DFT results

## CsCl-type RhMn
LAK results
V/N: 14.7 Å³/atom
experimental value: volume 14.20 Å³/atom (diffraction)

## Ca2NF (P-3m1)
LAK results
V/N: 15.9 Å³/atom

## TiNiCu (I4mm)
LDA results
V/N: 12.1 Å³/atom

## Al3NiW (I4mm)
SevenNet-l3i5 (machine-learned potential) results
V/N: 13.9 Å³/atom

## TiHfZrSr3O9 (Amm2), pressurized to 6 GPa
PET-OMat-S (machine-learned potential) results
V/N: 13.2 Å³/atom

## Hf2CO (R-3m)
PBE results
V/N: 12.3 Å³/atom

## AlLaO3 (P3m1)
PBEsol results
V/N: 13.0 Å³/atom
experimental value: AlLaO3 (Pm-3m): volume 11.08 Å³/atom (diffraction)

## YLu (R-3m)
PBEsol results
V/N: 28.9 Å³/atom

## Pd2CeSi2 (I4/mmm)
PBEsol results
V/N: 17.1 Å³/atom

## ZrNbCN (P4/mmm)
r²SCAN results
V/N: 11.8 Å³/atom

## TiFe2Pd (P4mm)
PBE results
V/N: 13.7 Å³/atom

## MoW4 (R-3m)
EAM (force field) results
V/N: 15.9 Å³/atom